First-principles data

| Formula | Space group | Case | measured | Method | Result |
|---|---|---|---|---|---|
| cubic Pr$_{6}$Co$_{16}$Ge$_{6}$Si | Fm$\bar{3}$m, cubic | - | - | DFT-PBE | length of lattice vector a 12.11 Å |
| B2 VRu | Pm-3m | - | a = 3.003 Å (polycrystal, X-ray diffraction) | DFT-PBEsol | length of lattice vector a 2.970 Å; D$_{calc}$ 9.640 g cm⁻³; mean nearest-neighbour distance 2.572 Å |
| trigonal W$_{2}$MoO$_{9}$ | P$\bar{3}$m1, trigonal | - | - | DFT-PBEsol | length of lattice vector a 5.378 Å; lattice parameter c 6.584 Å; D$_{calc}$ 6.119 g cm⁻³; mean nearest-neighbour distance 1.899 Å; shortest O–X distance (X in the first shell) 1.895 Å; longest O–X distance (X = first-shell neighbor) 1.904 Å |
| monoclinic CuCo$_{2}$AlO$_{4}$ | C2/m, monoclinic | +0.75% biaxial strain parallel to (001) | - | DFT-PBEsol | length of lattice vector a 11.59 Å; length of lattice vector b 2.858 Å; lattice parameter c 4.855 Å; D$_{calc}$ 5.690 g cm⁻³; mean nearest-neighbour distance 1.882 Å; shortest Al–X distance (X in the first shell) 1.873 Å |
| Sn2SiGeO8 | Immm | +1% biaxial strain in the (001) plane | - | DFT-PBE | length of lattice vector a 6.128 Å; length of lattice vector b 6.498 Å; lattice parameter c 6.551 Å; D$_{calc}$ 5.934 g cm⁻³; mean nearest-neighbour distance 1.896 Å; shortest Ge–X distance (X in the first shell) 1.877 Å |
| HfSSe | - | two-dimensional crystal | - | DFT-PBEsol | length of lattice vector a 3.649 Å; length of lattice vector b 6.311 Å; mean nearest-neighbour distance 2.561 Å; thickness between the outermost atoms 3.204 Å |
| monoclinic B$_{6}$N$_{5}$P | Cm, monoclinic | -2.4% biaxial strain parallel to (001) | - | DFT-PBE | length of lattice vector a 9.782 Å; length of lattice vector b 2.601 Å; lattice parameter c 6.500 Å; D$_{calc}$ 3.464 g cm⁻³; mean nearest-neighbour distance 1.587 Å; shortest P–X distance (X in the first shell) 1.786 Å |
| hexagonal Mo$_{2}$CoNiP$_{2}$ | P$\bar{6}$2m, hexagonal | +1% biaxial strain parallel to (0001) | - | DFT-PBE | length of lattice vector a 5.866 Å; lattice parameter c 7.491 Å; D$_{calc}$ 8.289 g cm⁻³; mean nearest-neighbour distance 2.301 Å; shortest P–X distance (X in the first shell) 2.211 Å; longest P–X distance (X = first-shell neighbor) 2.424 Å |
| PbSiGe2 | P3m1 | - | - | DFT-PBEsol | length of lattice vector a 4.168 Å; lattice parameter c 6.918 Å; D$_{calc}$ 6.072 g cm⁻³; mean nearest-neighbour distance 2.491 Å; shortest Ge–X distance (X in the first shell) 2.413 Å; longest Ge–X distance (X = first-shell neighbor) 2.722 Å |
| PbPtAs2 | R3m | at 4 GPa | - | DFT-PBEsol | length of lattice vector a 3.985 Å; lattice parameter c 21.61 Å; D$_{calc}$ 9.255 g cm⁻³; mean nearest-neighbour distance 2.459 Å; mean bond length between the Pt site and its 4 nearest neighbours 2.388 Å |
| monoclinic Mg$_{4}$ZrSnO$_{8}$ | P2/m, monoclinic | +3% biaxial strain parallel to (001) | - | DFT (r2SCAN) | length of lattice vector a 5.293 Å; length of lattice vector b 3.184 Å; lattice parameter c 9.721 Å; D$_{calc}$ 4.410 g cm⁻³; mean nearest-neighbour distance 2.047 Å; shortest Mg–X distance (X in the first shell) 2.021 Å |
| orthorhombic TiNbO$_{4}$ | Pmn2$_{1}$, orthorhombic | +1.2% biaxial strain parallel to (100) | - | DFT-PBEsol | length of lattice vector a 2.920 Å; length of lattice vector b 9.582 Å; lattice parameter c 4.793 Å; D$_{calc}$ 5.070 g cm⁻³; mean nearest-neighbour distance 1.982 Å; shortest O–X distance (X in the first shell) 1.925 Å |
| trigonal ordered Ge$_{0.625}$Si$_{0.375}$ | P3m1, trigonal | under an applied pressure of 6 GPa | - | DFT-PBE | length of lattice vector a 3.891 Å; lattice parameter c 12.79 Å; D$_{calc}$ 4.430 g cm⁻³; mean nearest-neighbour distance 2.376 Å; shortest Si–X distance (X in the first shell) 2.343 Å; longest Si–X distance (X = first-shell neighbor) 2.382 Å |
| monoclinic Pb$_{5}$Ge$_{3}$O$_{8}$ | Cm, monoclinic | -3% biaxial strain parallel to (010) | - | rev-vdW-DF2 | length of lattice vector a 4.841 Å; length of lattice vector b 4.931 Å; lattice parameter c 22.62 Å; D$_{calc}$ 8.498 g cm⁻³; mean nearest-neighbour distance 2.107 Å; shortest Ge–X distance (X in the first shell) 1.891 Å |
| ReSTe | P-6m2 | - | - | PBE+D3(BJ) | length of lattice vector a 3.313 Å; lattice parameter c 12.74 Å; D$_{calc}$ 9.489 g cm⁻³; mean nearest-neighbour distance 2.553 Å |
| rhombohedral VTaCSi | R3m, rhombohedral | -2% strain applied along the [0001] axis | - | DFT-PBE | length of lattice vector a 3.062 Å; lattice parameter c 19.09 Å; D$_{calc}$ 8.740 g cm⁻³; mean nearest-neighbour distance 2.223 Å; shortest C–X distance (X in the first shell) 2.036 Å; longest C–X distance (X = first-shell neighbor) 2.170 Å |